rhombohedral ZrSe2 (R-3m), in the SnSe2 lattice | r2SCAN+rVV10 | calculated band-gap energy: 0.65 eV [experimental value: unstrained ZrSe2 (P-3m1): band gap 1.12 eV (single crystal, optical absorption)]
cubic MnNiSn (F-43m) | r²SCAN | bulk modulus: 102 GPa
orthorhombic PtCo3 (Imm2) | PBEsol (remark: without LO-TO splitting) | top zone-centre optical mode: 297 1/cm
orthorhombic K2SiAsP (Ima2), uniaxially strained by -2.4% along [001] | MACE-MPA-0 (machine-learned potential) | E_strain: 1.686 meV/atom | σ_uniaxial (tensile > 0): -0.783 GPa
Al6N5As (R3), -1% biaxial strain in the (0001) plane | HSE06 | lattice strain Δd/d0 of the (0001) planes: 0.532 %
trigonal BeHg5S4Te2 (P3m1) | PET-MAD-S 1.6 (machine-learned potential) | cell volume per atom: 26.9 Å^3/atom
tetragonal V5Mn4Cu (P4/mmm), at 6 GPa | PBEsol | cell volume per atom: 11.3 Å^3/atom
AgH4WNSe4 (I-4) | rev-vdW-DF2 | formation energy: -0.27 eV per atom
C4H5BrClN3 (P-1) | r2SCAN+D3(BJ) | formation energy: -0.22 eV per atom
orthorhombic CaZn (Cmcm), shear strain of +1.2% between the [100] and [010] directions | BEEF-vdW (remark: doubtful) | Fermi-surface average of vF: 4.444 10⁵ m/s
Y4AsSb2Se (P2/m) | LDA | cell volume per atom: 25.2 Å^3/atom
monoclinic Sc6ZrTiO2 (Cm) | HSE06 | formation energy: -1.18 eV per atom